Calculated properties

Ba5Ta4O15 (P-3m1), Re substituting for Ta (3-fold site), 1 in 4 | DFT (LDA) (remark: doubtful: the moment doesn't fit the electron count, so bands are partly filled on this k-mesh) | calculated width of the largest electronic gap close to EF 2.251 eV | calculated HOMO-LUMO gap 0.000 eV [experiment: undoped Ba5Ta4O15 (P-3m1): band gap 3.98 eV (powder, UV-vis diffuse reflectance)]
CdMnBr4 (R-3m) | rev-vdW-DF2 | maximum atom-resolved spin moment 4.415 Bohr magnetons
Sc6Te4S (C2/m) | DFT (r2SCAN) | bulk modulus B0 58 GPa
SnTaO3 (C2), (100) surface, 5.2 Å film | HSE12 | conduction band minimum below the vacuum level 4.0 eV
Y2PtPd5 (Pbam) | DFT-PBEsol | electronic density of states near the Fermi level (within about 0.4 eV) 0.623 states/eV per atom
Ti5InGa2 (I4/mcm) | DFT (LDA) | electronic density of states near the Fermi level (within about 0.4 eV) 1.311 states/eV per atom
RuCoGa2 (Fm-3m) | DFT (LDA) | formation enthalpy -0.3 eV/atom
Sr2Pb(001) surface (Pnma), slab thickness = 20.2 Å | hybrid DFT (HSE06) | ionization energy 2.6 eV